We ran PET-MAD-S 1.6 (machine-learned potential) on rhombohedral Zr2Ti3N5 (R-3m) (biaxially strained by -1% in the (0001) plane) and found that its volume is 10.5 Å³ per atom. When trigonal TaMoSe3Te (P3m1) is calculated with PBE+D3(BJ), the volume is 21.5 Å³ per atom. When rhombohedral CoNi3Al4 (R-3m) (biaxially strained by +3% in the (0001) plane) is calculated with EAM (force field), the volume is 12.0 Å³ per atom. When monoclinic Sc7InN8 (C2/m) (biaxially strained by +0.5% in the (010) plane) is calculated with r2SCAN+D3(BJ)-ATM, the volume is 11.5 Å³ per atom. When magnesium monoxide (MgO) is calculated with GGA-PBE, the volume is 9.6 Å³ per atom. In the lab, MgO (Fm-3m) shows a volume of 9.34 Å³/atom (diffraction). When orthorhombic Sn2HfTiO6 (Amm2) is calculated with LDA+U, the volume is 13.0 Å³ per atom. We ran r2SCAN+D3(BJ) on K2Te (Fm-3m) (at 3 GPa) and found that its volume is 38.4 Å³ per atom. As measured, K2Te (Fm-3m) at ambient pressure has a volume of 46.50 Å³/atom (diffraction). We ran GGA-PBEsol on trigonal YGa4BN6 (P3m1) and found that its volume is 11.4 Å³ per atom. We ran GGA-PBEsol on orthorhombic Mg2CdAsP (Pmm2) (uniaxial [010] strain of -3.6%) and found that its volume is 20.0 Å³ per atom. When BiAlO3 (R-3c) (at 2.5 GPa) is calculated with GGA-PBEsol, the volume is 10.6 Å³ per atom. When monoclinic LiSbBr4 (P2/m) (1 GPa) is calculated with DFT-LDA, the volume is 26.2 Å³ per atom. When InBP2 (P-4m2) is calculated with PET-OMAD-S (machine-learned potential), the volume is 17.5 Å³ per atom.